First-principles data

PBEsol+D3(BJ) predicts that rock-salt AgCl (Fm-3m) has a calculated max. energy gap near EF of 0.938 eV and a calculated energy gap between occupied and unoccupied states of 0.938 eV. Experiment gives it a band gap of 3.0 eV.